r²SCANh gives ZnTiTa2O8 (P2) an atomic volume of 11 Å3/atom.

PBEsol+U+V (U and V by linear response) predicts that BaCoOS (Cmcm) has a largest magnetic moment on any atom calculated with PBEsol+U+V of 2.36 μB.

PBE gives Ba(OCN)2 (P21/m) a ΔE_f of -1.2 eV per atom.

PBE predicts that ThZn4 (I4/mmm) has an atomic volume of 19 Å3/atom. When ThZn4 (I4/mmm) is measured, the volume is 18.87 Å³/atom (diffraction).

r2SCAN gives MgAu2O4 (I41) (no spin) a mass per unit volume of 9.61 g/cc and an E_coh of 3.82 eV per atom.

r2SCAN gives HfVP (Pnma) a shear modulus of 122 GPa and an E-modulus of 303 GPa.

r2SCAN predicts that thallium calcium chloride (Pm-3m) has a mass per unit volume of 3.83 g/cc, an energy relative to the most stable decomposition products of 48 meV per atom and an E_coh of 3.71 eV per atom. Experimentally, TlCaCl3 (phase not stated) has a density of 3.77 g/cm³.

HSE06 predicts that BaSbO2Cl (Cmcm) has a calculated E_g of 4.0 eV.